{"compound": "Au2CuSn3", "space_group": "Cm", "system": "-1% biaxial strain in the (010) plane", "method": "LDA", "remark": "doubtful", "electronic density of states near the Fermi level (within about 0.4 eV) [states/eV per atom]": 0.371}
{"compound": "anatase titania", "method": "rev-vdW-DF2", "atomic volume [Å³/atom]": 12, "experiment": "volume = 11.36 Å³/atom (diffraction)"}
{"compound": "Mo3TlTe3", "space_group": "P63/m", "system": "(10-10) plane strained biaxially by -1%", "method": "GGA-PBEsol", "cell parameter along the c axis [angstrom]": 4.517, "ρ [g/cm³]": 8.373, "average nearest-neighbor distance [angstrom]": 2.833, "minimum distance from Te to its nearest neighbors [angstrom]": 2.807, "d_max from Te to its first coordination shell [angstrom]": 2.841, "strain perpendicular to the (10-10) plane [%]": 0.956, "experiment": "unstrained Mo3TlTe3 (Tl2Mo6Se6 type, P63/m): a = 9.428, c = 4.583 Å (single crystal, X-ray diffraction)"}
{"compound": "SbWAs3", "space_group": "R-3c", "method": "PET-MAD-S 1.6 (machine-learned potential)", "formation energy from the elements [eV/atom]": 0.3}